DFT results

compound & symmetry & system & observed & theory & remark & result \\
\hline
Ti$_{2}$GeSi$_{3}$ & No. 129 & - & - & PBEsol & - & formation energy -0.43 eV/atom \\
Zr2MgIn & Pmmm & - & - & LAK & - & formation energy -0.19 eV/atom \\
RbGaSbH & P3m1 & - & - & SevenNet-l3i5+D3(BJ) (machine-learned potential) & - & formation energy -0.35 eV/atom \\
TaIrCoAl & R3m & - & - & PBEsol & - & shear modulus (Hill average) 68.32 GPa; Young's modulus (Hill average) 187.1 GPa; elastic constant C11 367.7 GPa; elastic constant C12 187.7 GPa; elastic constant C13 156.6 GPa; elastic constant C33 405.6 GPa \\
YSc$_{2}$In$_{3}$S$_{6}$ & No. 12 & - & - & HSE06 & - & theoretical band gap 1.05 eV \\
Mg$_{2}$GeO$_{4}$ & No. 36 & - & Mg2GeO4 (Fd-3m): highest zone-centre phonon = 777 cm⁻¹ (powder, Raman) & MACE-MPA-0+D3(BJ) (machine-learned potential) & without LO-TO splitting & highest zone-center phonon frequency 706 cm-1 \\
Al$_{3}$Ga$_{2}$NPAs$_{3}$ & No. 8 & - & - & PBEsol & - & mean electron effective mass 0.09 m_e \\
tetragonal Ru$_{2}$TbB$_{2}$ & I4/mmm, no. 139 & -1% [110] uniaxial strain & - & PBEsol & - & lattice constant a 3.860 Å; lattice constant c 9.228 Å; density 9.243 g/cm³; mean distance to the nearest neighbour 2.294 Å; shortest distance from Tb to its first shell of neighbours 3.008 Å; longest distance from Tb to its first shell of neighbours 3.173 Å \\
Ge4 S1 Se1 Te2 & R3m, no. 160 & - & - & r2SCAN & - & formation energy -0.08 eV/atom \\
InAu2AsTe4 & P1 & - & - & r2SCAN & - & lowest optical phonon at the zone centre (negative if imaginary) 18.51 cm⁻¹ \\
ScNb$_{2}$Si & No. 123 & - & - & PET-OMat-S (machine-learned potential) & without LO-TO splitting & highest zone-center phonon frequency 338 cm-1 \\
Sc3Sb2S & Immm & - & - & optB88-vdW & - & density of states within about 0.2 eV of the Fermi level 0.401 states/eV per atom \\
Cs$_{2}$SbO$_{3}$F & No. 107 & - & - & PBEsol & - & lowest optical phonon at the zone centre (negative if imaginary) 71.40 cm⁻¹; mean electronic relative permittivity 3.978; long-wavelength refractive index (mean over directions) 1.995; birefringence (extraordinary less ordinary index) -0.246 \\
MgZrF$_{6}$ & No. 12 & - & - & PBEsol & - & theoretical smallest direct gap 6.939 eV \\
Mo$_{2}$SiGe$_{3}$ & No. 38 & - & - & r2SCAN & doubtful & phonon-limited resistivity at 300 K 24.0 μΩ cm \\
BaGd2O3 & P-3m1 & - & - & PBEsol & not the ground state & bulk modulus 116 GPa \\